Computed values

At the MACE-MPA-0+D3(BJ) (machine-learned potential) level, ZnAlGaSe4 [Imma] shows a polycrystalline shear modulus in the Voigt-Reuss-Hill approximation of 30.58 GPa, a VRH Young's modulus of 81.24 GPa, a maximum zone-centre vibrational frequency of the computational cell of 344.9 cm-1, a ZnGa2Se4–ZnAl2Se4 mixing energy (Fd-3m endmembers as reference) of -1.548 meV atom⁻¹, a Poisson's ratio (Hill) of 0.328 and a speed of sound (longitudinal, polycrystalline) of 4.733 km/s.
According to r²SCAN, a (010)-oriented surface of SrAu2SnS4 [I222, No. 23] (19.0-Å-thick slab) has an IP of 5.63 eV.
According to DFT-LDA, Pt substituting for Pd in La2Pd2In [P4/mbm] (1 in 12) (remark: doubtful: it includes the strain energy of another functional's geometry) has a substitution energy E_sub of -0.58 eV.
According to HSE, the (100) surface of SrZnO2 [Pnma] (8.7 Å film) (remark: doubtful: the cells may differ in a second way, such as a distortion that only some of them made, so their differences needn't come from the stated change) has a computed bandgap of 2.66 eV. Experiment gives SrZnO2 (Pnma) a band gap of 3.95 eV (nanostructure, optical absorption edge).